Calculated properties

ZrSi (space group Fm-3m) by LDA => density of states within about 0.2 eV of the Fermi energy 0.256 states/eV per atom, avg. Fermi velocity v_F 4.392 10⁵ m/s, Drude plasma energy ħω_p averaged over directions 2.568 eV, ρ × λ (directional average) 36.74 10⁻¹⁶ Ω m²
sinoite (Si₂N₂O), (010) biaxial strain, ε = -1.5% by PBEsol => mean atomic volume 11.7 Å³ per atom; vs observed: unstrained Si2N2O (Cmc21): volume 11.70 Å³/atom (diffraction)
orthorhombic Na₂AgCl₃ (space group Immm, no. 71), (001) biaxial strain, ε = -1% by PBE0 => mean atomic volume 22.1 Å³ per atom
monoclinic ordered Cd₀.₆Zn₀.₄Se₀.₆S₀.₂Te₀.₂ (space group Cm, no. 8) by SevenNet-l3i5 (machine-learned potential) => mean atomic volume 27.5 Å³ per atom
NbBiO5 (space group P4/n) by PET-OMat-S (machine-learned potential) (remark: without LO-TO splitting) => highest Γ-point phonon frequency 743 cm^-1
TiMoAu (space group P4/nmm), on the lattice of TiNbAu by r2SCAN => ρ_ab (phonon-limited, 300 K) 20.83 micro-ohm cm, ρ_ph(300 K) along c 31.98 micro-ohm cm, e-ph coupling constant 0.321, mean free path of electrons at room temperature 7.063 nm
orthorhombic Zr₃TaNi₂ (space group Fmm2, no. 42) by mBEEF (remark: doubtful: it includes the strain energy of another functional's geometry) => ΔH_f -0.28 eV atom⁻¹
Cs4Au2PAs (space group Amm2) by r2SCAN => lattice parameter along the a axis 6.758 Å, b-axis length 11.05 Å, lattice constant c 7.735 Å, density 5.931 g/cc, average nearest-neighbour interatomic distance 3.046 Å
ReCu4In (space group F-43m) by r2SCAN => ΔH_f 0.35 eV atom⁻¹
TaW4 (space group I4/mmm) by PBEsol (remark: without LO-TO splitting) => highest Γ-point phonon frequency 214 cm^-1
tetragonal Ca₆AgAuSn₄ (space group I4/mmm, no. 139) by PET-OMat-S (machine-learned potential) => Hill shear modulus 16.39 GPa, Young's modulus (Voigt–Reuss–Hill average) 42.85 GPa, stiffness matrix element C11 56.17 GPa, stiffness matrix element C12 17.84 GPa, stiffness matrix element C13 32.21 GPa, stiffness matrix element C33 61.63 GPa
tetragonal La₂NiGaC (space group P4/mmm, no. 123) by PBEsol => ΔH_f -0.32 eV atom⁻¹
tetragonal YZnNiSn₂ (space group I-4m2, no. 119) by HSE06 => ΔH_f -0.41 eV atom⁻¹
hexagonal Mg₅ZnO₆ (space group P-6m2, no. 187) by WC => calculated smallest direct gap 2.935 eV
hexagonal NaBC (space group P6₃/mmc, no. 194) by HSE06 => lattice parameter along the a axis 2.799 Å, lattice constant c 8.355 Å, density 2.684 g/cc, average nearest-neighbour interatomic distance 1.957 Å
HfPtSi (space group Imm2) by r2SCAN => ΔH_f -1.11 eV atom⁻¹
rhombohedral Zr₃N₄ (space group R-3m, no. 166) by r2SCAN => softest optical mode frequency at q = 0 (negative if unstable) 79.92 cm^-1
monoclinic Rh₄IrPtCu₆ (space group Cm, no. 8) by HSE06 => calculated energy gap 0.00 eV
tetragonal TiTaSb (space group I4/mmm, no. 139) by r2SCAN+SOC => density of states within about 0.2 eV of the Fermi energy 0.554 states/eV per atom
wurtzite-stannite MgCu₂SiSe₄, ε_[010] = -1.2%, uniaxial by PBEsol (remark: doubtful) => ε(0) 10.3
monoclinic K₅AuCl₄ (space group C2/m, no. 12) by r2SCAN => softest optical mode frequency at q = 0 (negative if unstable) 41.42 cm^-1, average high-frequency dielectric constant 2.548, static refractive index n(0) averaged over directions 1.596
monoclinic TiWGe₂Si₂ (space group C2, no. 5) by HSE06 => ΔH_f -0.27 eV atom⁻¹
hexagonal ZnMoN₂ (space group P6₃mc, no. 186), (10-10) biaxial strain, ε = +1% by r2SCAN => softest optical mode frequency at q = 0 (negative if unstable) 61.07 cm^-1
orthorhombic LaTi₂Pd₂ (space group Fmmm, no. 69) by LDA => density of states within about 0.4 eV of the Fermi energy 1.131 states/eV per atom